Computed values

- Pb3C2Ge in P3m1, #156, 1 GPa: r2SCAN meta-GGA volume 22 Å^3/atom
- ordered AlTe0.5Se0.5 in R3m, #160: PET-OMat-S+D3(BJ) (machine-learned potential) G_VRH 16.71 GPa, modulus of elasticity (Hill average) 41.69 GPa, elastic stiffness constant C11 80.41 GPa, elastic stiffness constant C12 21.83 GPa, elastic stiffness constant C13 7.76 GPa, elastic stiffness constant C33 36.07 GPa
- BeGeAs2 in R3m, #160: DFT (PBEsol) formation energy -0.1 eV/atom
- Ba2PbGeO6 in P4/mmm, #123: MACE-MPA-0 (machine-learned potential) G_VRH 69.64 GPa, modulus of elasticity (Hill average) 174.7 GPa, elastic stiffness constant C11 227.1 GPa, elastic stiffness constant C12 64.48 GPa, elastic stiffness constant C13 72.15 GPa, elastic stiffness constant C33 197.3 GPa
- K5CuSb2 in R-3m, #166, +2.4% biaxial (0001) strain at constant perpendicular cell length: DFT (PBEsol) mean nearest-neighbour (NN) spacing 3.185 Å, shortest Cu nearest-neighbour distance 2.471 Å, largest Cu–ligand distance in the first coordination shell 2.471 Å
- MgZn2O3 in Cmc21, Cmc21 order with 33% unlike pairs: SevenNet-l3i5+D3(BJ) (machine-learned potential) formation energy -1.9 eV/atom
- ordered Hf0.5Ti0.5Cl4 in P2, #3: PBE+D3(BJ) (remark: doubtful) hole eff. mass (directional harmonic avg.) 1.941 m_0
- YAl2N3 in Cmc21, #36, uniaxial [010] strain of +2%, laterally clamped: HSE06@PBE calculated minimum direct energy gap 3.714 eV
- TaWN2 in Pmm2, #25, ε_biax = +1.5% in the (100) plane: PET-OMat-S (machine-learned potential) E_strain 10.51 meV per atom, direction-averaged in-plane stress σip (positive for tension) 10.16 GPa
- Na2In3Sn2Pb in Pmmm, #47: DFT (PBE) density of states at the Fermi level 0.507 states/eV per atom
- HfTa3Si2Ge2 in Pm, #6: DFT (PBE) calculated E_gap 0.0 eV
- MnFe3 in Cmmm, #65: MEAM (force field) softest optical mode frequency at q = 0 (negative if unstable) 88.61 cm⁻¹
- NbP in I41md, #109, ε_biax = +3% in the (001) plane: DFT (PBEsol) volume 16 Å^3/atom
- Mo2S3Se, sheet, -1.5% uniaxial strain along a shortest lattice vector: DFT (PBE) hole eff. mass (directional harmonic avg.) 0.613 m_0, E_strain 2.699 meV per atom, uniaxial stress (tension positive) -1.903 N/m
- TlCrVO4 in Pmmn, #59: PBE+U net magnetic moment μ 0.0 Bohr magnetons per atom
- paraelectric LiNbO3, 1.5 GPa: DFT (PBEsol) volume 10 Å^3/atom; vs experimental value: LiNbO3 (R-3c) at ambient pressure: volume 10.29 Å³/atom (diffraction)